{"formula": "ZrNi5", "sg": "P63mc, hexagonal", "xc": "DFT (r2SCAN)", "magnetization M [μB/atom]": 0.33}
{"formula": "Cu3TaTe4", "sg": "P3m1, trigonal", "xc": "r2SCAN+rVV10", "bulk modulus B_0 [GPa]": 42}
{"formula": "K3Sc2H9", "sg": "P63/m, hexagonal", "xc": "DFT (r2SCAN)", "magnetization M [μB/atom]": 0.00}
{"formula": "Ag3AsO4 (2 1 3) surface", "sg": "I-42m, tetragonal", "xc": "DFT (r2SCAN)", "surface energy γ [J/m²]": 0.38}
{"formula": "W3TeF16", "sg": "P1, triclinic", "case": "neutral W vacancy defect (Vac_W)", "xc": "r2SCAN+rVV10", "vacancy-induced change in total magnetic moment [μB]": 0.00}
{"formula": "ZrPt12", "sg": "I4/mmm, tetragonal", "xc": "DFT (r2SCAN)", "atomic volume [Å³/atom]": 16.7}
{"formula": "CuAlTeS", "sg": "Cc, monoclinic", "xc": "HSE06 with spin-orbit coupling", "difference between the direct and fundamental band gaps (HSE06+SOC) [eV]": 0.00, "E_g(HSE06) − E_g(HSE06+SOC) [eV]": 0.06}
{"formula": "CsHf6Zr3N12", "sg": "P31m, trigonal", "xc": "DFT-PBEsol", "bulk modulus B_0 [GPa]": 83}
{"formula": "Mo5ReSbTe7", "sg": "P1, triclinic", "xc": "DFT (r2SCAN)", "ρ [g/cm3]": 7.64, "energy above the convex hull of competing phases [meV/atom]": 40, "energy of cohesion [eV/atom]": 4.09, "DOS at the Fermi level [per eV per atom]": 0.18}
{"formula": "Y2AgAuO4", "sg": "P-6m2, hexagonal", "case": "O-site N (N_O)", "xc": "the study of a defect (r2SCAN, against HSE06's band edges, with one trapped carrier's self-interaction removed)", "defect formation energy for a midgap Fermi level, minimized over the allowed atomic chemical potentials [eV]": 4.53}
{"formula": "Ac5RuS4", "sg": "I4/m", "xc": "DFT (r2SCAN)", "bulk modulus B_0 [GPa]": 63}
{"formula": "ordered In0.25Ga0.75N", "sg": "P-43m, cubic", "experiment": "In0.25Ga0.75N (alloy, wurtzite, P63mc): band gap = 2.71 eV (film, spectroscopic ellipsometry)", "xc": "hybrid DFT (HSE06)", "calculated E_gap [eV]": 2.16}
{"formula": "NaPd3O4", "sg": "Pmmm, orthorhombic", "xc": "DFT (r2SCAN)", "calculated E_gap [eV]": 0.00}
{"formula": "Be2GeSiP4", "sg": "I-42m", "case": "(312) surface", "xc": "r2SCAN+rVV10", "surface energy γ [J/m²]": 1.46}
{"formula": "Mg3Zr4N7", "sg": "I4/mmm, tetragonal", "xc": "DFT (r2SCAN)", "bulk modulus B_0 [GPa]": 220}
{"formula": "Ni27Os2O30", "sg": "P-1, triclinic", "xc": "r2SCAN+U", "maximum atomic magnetic moment μ_max [μB]": 1.66, "spontaneous magnetization [T]": 0.04, "energy change from FM to the most stable non-FM ordering [meV per magnetic atom]": -90}
{"formula": "Sr7Bi2O12", "sg": "R32, rhombohedral", "xc": "hybrid DFT (HSE06)", "calculated smallest direct gap [eV]": 3.54, "calculated E_gap with SO coupling [eV]": 3.38, "ρ [g/cm3]": 5.93, "energy above the convex hull of competing phases [meV/atom]": -1}
{"formula": "GdTaO4 (0 1 0) surface", "sg": "P2/c, monoclinic", "case": "slab: large", "xc": "the study of adsorption in HSE06 (starting from r2SCAN's structures)", "HSE06 adsorption energy of OH [eV]": 2.17}
{"formula": "Ga10Se13", "sg": "R3, rhombohedral", "xc": "r2SCAN+rVV10", "ρ [g/cm3]": 4.57, "energy above the convex hull of competing phases [meV/atom]": 20, "energy of cohesion [eV/atom]": 3.51}
{"formula": "InGeAsO6", "sg": "P312", "xc": "DD-r2SCANH with spin-orbit coupling", "calculated E_gap [eV]": 5.21}
{"formula": "AlN", "sg": "Fm-3m", "experiment": "AlN (wurtzite, P63mc): density = 3.3 g/cm³ (298 K), cohesive energy = 5.8 eV per atom", "xc": "DFT (r2SCAN)", "ρ [g/cm3]": 4.14, "energy above the convex hull of competing phases [meV/atom]": 169, "energy of cohesion [eV/atom]": 5.65}
{"formula": "LiP3", "sg": "I212121", "xc": "r2SCAN+rVV10", "formation enthalpy [eV/atom]": -0.23}
{"formula": "ScGe2", "sg": "Fddd, orthorhombic", "case": "gallium dissolved at low concentration", "xc": "DFT (r2SCAN)", "E_sol(Ga) [eV]": 0.04, "solution energy of Ga at the solubility limit [eV]": 0.13, "ΔV per Ga atom [Å³]": 1.6, "excess of the dissolution enthalpy at saturation over its element-referenced value [eV]": 0.09}
{"formula": "ZnGa2TeSe3", "sg": "P1", "case": "(1-10) surface", "xc": "r2SCAN+rVV10", "remark": "may be polar", "surface energy γ [J/m²]": 0.64}